{"compound": "La2YScO6", "space_group": "P-6m2", "method": "MACE-MPA-0+D3(BJ) (machine-learned potential)", "ΔH_f [eV per atom]": -3.42}
{"compound": "Hg3Cu", "space_group": "No. 221", "method": "DFT-r2SCAN", "D(E) averaged from about 0.4 eV below to about 0.4 eV above E_F [states/eV per atom]": 0.346, "largest normal-mode wavenumber at the simulation cell's Brillouin-zone center [cm^-1]": 129.1}
{"compound": "coloradoite (mercuric telluride)", "system": "ε_biax = -1.2% in the (001) plane", "method": "PET-MAD-S 1.6+D3(BJ) (machine-learned potential)", "remark": "without LO-TO splitting", "highest-frequency Γ mode without LO–TO splitting [cm^-1]": 110, "experimental value": "HgTe (zinc blende, F-43m): highest zone-centre phonon 116 cm⁻¹ (film, 1.5 K, resonant Raman scattering)"}
{"compound": "Cu2CdSiSSe3", "space_group": "Cm", "method": "DFT-HSE06", "average volume per atom [A^3/atom]": 21.9}
{"compound": "BaLa2Se3", "space_group": "No. 164", "method": "PET-OMat-S (machine-learned potential)", "lowest zone-center optical phonon frequency (negative if imaginary) [cm^-1]": 70.26}
{"compound": "TiNiGa", "space_group": "No. 107", "method": "r2SCAN+rVV10", "D(E) averaged from about 0.2 eV below to about 0.2 eV above E_F [states/eV per atom]": 0.856, "Fermi velocity averaged over the Fermi surface [10⁵ m/s]": 2.789, "polarization-averaged intraband plasma energy [eV]": 3.947, "intraband plasma frequency ω_p (E ∥ ab) [eV]": 3.588, "intraband plasma energy for polarisation parallel to the c axis [eV]": 4.582, "orientation-averaged ρλ product [10⁻¹⁶ Ω m²]": 11.77}
{"compound": "Cu8Co", "space_group": "No. 139", "system": "in the Cu8Al lattice", "method": "DFT-PBEsol", "lowest zone-center optical phonon frequency (negative if imaginary) [cm^-1]": 143.5}
{"compound": "Cs2AuAlH6", "space_group": "No. 8", "method": "DFT-HSE06", "polycrystalline shear wave velocity [km/s]": 0.950, "θ_D from the mean sound velocity [K]": 112.5}
{"compound": "WRu5Si4", "space_group": "No. 123", "method": "DFT-PBEsol", "ΔH_f [eV per atom]": -0.59}
{"compound": "Rh3Al5", "space_group": "No. 99", "method": "PET-OMat-S (machine-learned potential)", "remark": "without LO-TO splitting", "highest-frequency Γ mode without LO–TO splitting [cm^-1]": 365}
{"compound": "Mo3Ru2Cu3", "space_group": "No. 38", "method": "DFT-r2SCAN", "D(E) averaged from about 0.2 eV below to about 0.2 eV above E_F [states/eV per atom]": 0.786}
{"compound": "SrAuAs", "space_group": "No. 187", "method": "DFT-HSE06", "average volume per atom [A^3/atom]": 25.1}
{"compound": "BaPt3", "space_group": "R-3m", "method": "DFT-r2SCAN", "lowest zone-center optical phonon frequency (negative if imaginary) [cm^-1]": 27.57}
{"compound": "NaSnAs", "space_group": "No. 186", "method": "mTASK", "electron effective mass [m_0]": 0.30}
{"compound": "Rb4ClBr3", "space_group": "No. 221", "method": "PET-MAD-S 1.6 (machine-learned potential)", "longitudinal acoustic velocity (polycrystalline average) [km/s]": 2.740, "polycrystalline shear wave velocity [km/s]": 1.583, "θ_D from the mean sound velocity [K]": 152.5}
{"compound": "Mg5CdS2Se2Te2", "space_group": "P1", "method": "DFT-PBEsol", "remark": "without LO-TO splitting", "highest-frequency Γ mode without LO–TO splitting [cm^-1]": 333}
{"compound": "L10 NiFe", "space_group": "P4/mmm", "system": "+3% uniaxial strain along [100], other dimensions held", "method": "MACE-MPA-0 (machine-learned potential)", "remark": "without LO-TO splitting", "highest-frequency Γ mode without LO–TO splitting [cm^-1]": 236}
{"compound": "Sr4Te2Br3Cl", "space_group": "Cm", "method": "r2SCAN+D3(BJ)", "average distance d_avg from Br to the 3 nearest atoms [Å]": 3.076, "average distance d_avg from Cl to the 3 nearest atoms [Å]": 2.933}
{"compound": "In3Al2As3Sb2", "space_group": "R3m", "method": "HSE12s+SOC", "calculated energy band gap [eV]": 0.00}
{"compound": "BeCd2O3", "space_group": "No. 44", "method": "DFT-PBEsol", "lowest zone-center optical phonon frequency (negative if imaginary) [cm^-1]": 64.63}
{"compound": "Sn5GeSi4C2", "space_group": "Cm", "system": "-1% biaxial strain in the (001) plane", "method": "DFT-PBEsol", "remark": "without LO-TO splitting", "highest-frequency Γ mode without LO–TO splitting [cm^-1]": 792}
{"compound": "In3GaP3As", "space_group": "Cm", "system": "+2.4% biaxial strain in the (001) plane", "method": "SOGGA", "remark": "doubtful: the gap is so narrow that the bands may be crossed or inverted", "calculated energy band gap [eV]": 0.09}
{"compound": "LiLa2RuO6", "space_group": "No. 12", "method": "BLYP", "remark": "not the ground state", "calculated energy band gap [eV]": 0.22}
{"compound": "Sn3O4 (tritin tetroxide)", "space_group": "No. 14", "system": "ε_biax = +1.2% in the (100) plane", "method": "r2SCAN+rVV10", "calculated minimum direct band gap [eV]": 2.463}